C2H2BrN3Zn (P21/c): theory against experiment

Volume: calculated: r²SCAN+rVV10 14.64 Å³/atom | experiment: 15.06 Å³/atom (90 K, diffraction)